DFT results

BiAs (F-43m) by HSEsol => theoretical band gap 0.00 eV
Ti4Pt3NiSi8 (Pm), -2% uniaxial deformation along [001] by DFT (PBE) => density of electronic states g(E) within roughly 0.4 eV on either side of the Fermi level 0.583 states/eV per atom, elastic strain energy 2.509 meV atom⁻¹, stress along the uniaxial loading direction (positive for tension) -2.766 GPa
KMgScN2 (P-4m2) by AM05 => electron band mass 0.40 m₀
cubic perovskite SrTiO3, fixed BaTiO3 cell by GW (G₀W₀@PBE) => theoretical band gap 2.99 eV [expt.: unstrained SrTiO3 (Pm-3m): band gap = 3.2 eV (298 K)]
B3 AgCl by rev-vdW-DF2 => B0 34 GPa [expt.: AgCl (Fm-3m): bulk modulus = 44.1 GPa (298 K, adiabatic)]
W4S5Se3 (Cm), +0.5% uniaxial strain along [001] by GFN1-xTB (tight binding) => theoretical Eg^dir 1.532 eV
Mn3NiN (P4/mmm), -0.5% uniaxial strain along [110] by DFT (PBEsol) => density of electronic states g(E) within roughly 0.2 eV on either side of the Fermi level 0.942 states/eV per atom, electron spin polarization in an energy window around EF 48.18 %, max. atomic spin moment ms 2.725 μB, elastic strain energy 0.323 meV atom⁻¹
AgGaSSe, sheet, on the lattice of InGaSSe by PBE+D4 => density of electronic states g(E) within roughly 0.2 eV on either side of the Fermi level 0.623 states/eV per atom
MgZn2Te3 (P3m1) by DFT (PBEsol) (remark: without LO-TO splitting) => highest optical phonon frequency at Γ 276 cm⁻¹
BaSe (Fm-3m), fixed BaS cell by DFT (PBE) => theoretical band gap 1.83 eV [expt.: unstrained BaSe (Fm-3m): band gap = 3.6 eV]
tetragonal PbTiO3 (P4mm), +0.75% uniaxial deformation along [110] by DFT (PBE) (remark: without LO-TO splitting) => highest optical phonon frequency at Γ 748 cm⁻¹ [expt.: unstrained PbTiO3 (tetragonal, P4mm): highest zone-centre phonon = 794 cm⁻¹ (single crystal, A1(LO3) mode, Raman)]
Co (Im-3m) by SevenNet-0 (machine-learned potential) (remark: doubtful: the cell is unstable against strain in DFT) => B0 84 GPa [expt.: Co (P63/mmc): bulk modulus = 199 GPa]
TlBi2 (P6/mmm) by PET-OMAD-S (machine-learned potential) => volume 30.4 A^3/atom
ScAlO3 (R3c) by SevenNet-l3i5+D3(BJ) (machine-learned potential) => elastic tensor component C44 100.7 GPa, ν (Hill average) 0.282, longitudinal sound speed in the polycrystalline material 8.965 km s⁻¹, speed of sound (shear waves, polycrystal) 4.940 km s⁻¹, ΘD (elastic) 765.1 K [expt.: ScAlO3 (Pnma): transverse speed of sound = 4.86 km/s (polycrystal, bulk density 4.15 g/cm3); ScAlO3 (perovskite, Pnma): longitudinal speed of sound = 10.08 km/s (isotropic aggregate)]
BaCr2Sb2S (P4/mmm) by DFT (PBEsol) => density of electronic states g(E) within roughly 0.2 eV on either side of the Fermi level 0.451 states/eV per atom, electron spin polarization in an energy window around EF 42.79 %, max. atomic spin moment ms 3.202 μB
ordered Hf0.25Zr0.25Ti0.5Si (Pmmm), at a pressure of 6 GPa by DFT (r2SCAN) => volume 15.4 A^3/atom